DFT results

At the HSE06+D3 level, C₁₀H₁₀O₄S₂ in P-1 shows a calculated VBM–CBM gap of 3.92 eV.
According to OFR2, CrPdP in P-62m (parallel (FM) spin order) has an atomic volume of 13.9 Å³ per atom.
At the GGA-PBEsol level, SrRhO₆Br in P312 shows an atomic volume of 13.5 Å³ per atom.
According to r²SCAN, Zn2OCl2 in Fddd (+1% uniaxial strain along [001]) has a strain-induced change in total energy of 0.563 meV/atom and a σ_uniaxial (tensile > 0) of 0.972 GPa.
According to rSCAN, BiSF in Pnma has a calculated VBM–CBM gap of 2.25 eV.
At the MACE-MPA-0 (machine-learned potential) level, CuCN₂ (copper carbodiimide) in R-3m (uniaxial [0001] strain of -3%) shows an atomic volume of 10.1 Å³ per atom. When unstrained CuCN2 (Cmcm) is measured, the volume is 10.86 Å³/atom (diffraction).
According to PBEsol+SOC, GdPdSn in P-62m has a magnetic moment per atom of 2.35 μB per atom.
According to SG4, NiCu₃Al in I4mm (under an applied pressure of 2.5 GPa) has an atomic volume of 11.5 Å³ per atom.
According to HSE, AlGaP₂Te₄Se₄ in P1 (uniaxial [100] strain of -0.5%) has an atomic volume of 30.8 Å³ per atom.
According to GLLB-SC, Mg₂CdHgTe₄ in I-4 has a reciprocal of the direction-averaged inverse hole effective mass of 0.331 m₀.
According to rVV10, ErSeI in Pmmn (+1% biaxial strain parallel to (001)) (remark: not the ground state) has a magnetic moment per atom of 0.97 μB per atom.
At the MACE-MPA-0+D3(BJ) (machine-learned potential) level, IrIn₆O₁₂ in R-3 shows a formation energy from the elements of -1.58 eV per atom.
At the GGA-PBEsol level, Na₂IrF₆ (sodium hexafluoroiridate(IV)) in P-31m shows a D(E) averaged from about 0.2 eV below to about 0.2 eV above EF of 0.834 states/eV per atom, a spin polarisation in the vicinity of the Fermi level of -99.14 % and a max. atomic spin moment ms of 0.488 Bohr magnetons.
At the OFR2 level, Sc₃RhPd₂Ga₃ in P-62m shows a D(E) averaged from about 0.2 eV below to about 0.2 eV above EF of 0.640 states/eV per atom.
At the r2SCAN+rVV10 level, RuCo₂CuRh₂Al₆ in Pmm2 shows an atomic volume of 12.5 Å³ per atom.
At the r²SCAN level, Cu6Se in R-3m shows a formation energy from the elements of 0.10 eV per atom.